r2SCAN+D3(BJ) predicts that GeP (R3̄m) (on the lattice of SiP) has a theoretical energy band gap of 0.00 eV. In the lab, unstrained GeP (C2/m) shows a band gap of 0.9 eV.

evGW@r2SCAN gives ZrAs₂O₆F₂ (P3̄m1) (at 4 GPa) a theoretical energy band gap of 7.45 eV.